Computed values

As measured, VS (P63/mmc) has a volume of 14.21 Å³/atom (diffraction).
Task: estimate the PET-OMat-S (machine-learned potential) result for VS (space group #187).
Answer: volume per atom 13.3 A^3/atom

Experimentally, ZrSiO4 (I41/amd) has a volume of 10.93 Å³/atom (diffraction).
Task: estimate the optPBE-vdW result for ZrSiO₄ (space group #186).
Answer: volume per atom 23.9 A^3/atom

Task: estimate the PET-OMAD-S+D3(BJ) (machine-learned potential) result for Ga₂Se₂S (space group #8) (-3% biaxial strain in the (100) plane).
Answer: volume per atom 20.0 A^3/atom

Q: What does mBEEF give for SnGe4C (space group I-4m2) (at 3 GPa)?
A: The volume per atom is 19.8 A^3/atom.

Q: What does MACE-MPA-0 (machine-learned potential) give for ScPt₂Zn (space group #139)?
A: The volume per atom is 16.1 A^3/atom.

Task: estimate the DFT (LDA) result for BaMgAg₂V₂O₈ (space group #147).
Answer: volume per atom 12.8 A^3/atom

Q: What does PBEsol+D3(BJ) give for KAg₂PTe₄ (space group #121) (remark: doubtful: it relaxed to a cell whose proportions differ from the given one's by over 8%)?
A: The volume per atom is 28.3 A^3/atom.

Measurements on unstrained CoSi2 (Fm-3m) find a volume of 12.87 Å³/atom (diffraction).
Q: What does r²SCAN+rVV10 give for CaF2-type CoSi₂ (-1% biaxial strain in the (111) plane)?
A: The volume per atom is 12.3 A^3/atom.

Task: estimate the B1WC result for ordered Mg₀.₇₅Zn₀.₂₅Se₀.₅Te₀.₅ (space group #160).
Answer: volume per atom 28.0 A^3/atom

Task: estimate the DFT (LDA) result for Ca4Au (space group Pm-3m).
Answer: volume per atom 35.5 A^3/atom

Q: What does SCAN give for PtSO4 (space group I-4)?
A: The volume per atom is 12.0 A^3/atom.

Q: What does r²SCAN+SOC give for Nb₈Ni₃Ru (space group #12)?
A: The volume per atom is 15.8 A^3/atom.

In experiments on YO2 (P21/c), the volume is 17.16 Å³/atom (diffraction).
Q: What does DFT-PBEsol give for YO₂ (space group #71)?
A: The volume per atom is 13.2 A^3/atom.

Task: estimate the PET-OMat-S (machine-learned potential) result for Pt₂Ag₃ (space group #166).
Answer: volume per atom 16.6 A^3/atom

Task: estimate the rev-vdW-DF2 result for In₂AlSbAs₂ (space group #8).
Answer: volume per atom 29.0 A^3/atom

Task: estimate the hybrid DFT (HSE06) result for Mg₂ScNbO₆ (space group #225).
Answer: volume per atom 12.4 A^3/atom